DFT results

r²SCAN run on orthorhombic HfScRu (Pmmm), -0.75% uniaxial strain along [010] finished: density of electronic states g(E) within roughly 0.4 eV on either side of the Fermi level = 0.756 states/eV per atom, E_strain = 0.516 meV atom⁻¹, σ (uniaxial, tension positive) = -1.081 GPa
BEEF-vdW run on rhombohedral Ag2IrCl6 (R-3) finished: cell volume per atom = 25.5 Å^3/atom
PET-OMat-S (machine-learned potential) run on tetragonal barium iron tantalate (P4/mmm), +1.6% biaxial strain in the (001) plane (remark: not the ground state) finished: E_strain = 6.375 meV atom⁻¹, average in-plane normal stress (+ tensile, − compressive) = 4.481 GPa
HSE run on molybdenum(VI) oxide-II, +3% uniaxial strain along [100], other dimensions held finished: calculated E_g^dir = 4.540 eV [observed: MoO3 (orthorhombic alpha-MoO3, Pnma): smallest direct gap 3.2 eV (nanostructure, diffuse reflectance spectroscopy)]
HSE run on triclinic AlGa3Sn4O14 (P1) finished: calculated E_g^dir = 3.354 eV
LDA run on WSn2S3Te2Se (Cm) finished: calculated electronic band gap = 0.00 eV
MACE-MPA-0 (machine-learned potential) run on tetragonal TiMnPtZn (I-4m2) (remark: doubtful) finished: cell volume per atom = 14.6 Å^3/atom
HSE12 run on monoclinic CsRbK4I6 (C2/m) finished: calculated electronic band gap = 5.12 eV
HSE06+D3(BJ) run on triclinic C17H10N5O8Te4 (P-1) (remark: doubtful: the cell isn't fully relaxed) finished: bulk modulus = 14 GPa
PET-OMat-S (machine-learned potential) run on cubic ZrO2 (Fm-3m) finished: bulk modulus = 236 GPa [observed: ZrO2 (cubic, Fm-3m): bulk modulus 239 GPa (film, nanostructure, nanocrystalline, 5-10 nm grains, stabilizer-free, derived from indentation, nanoindentation)]
GGA-PBEsol run on ZnI2, sheet finished: valence band maximum below the vacuum level = 6.01 eV
GGA-PBEsol run on triclinic SrCu2BiF8 (P-1) finished: net spin moment = 0.08 μB per atom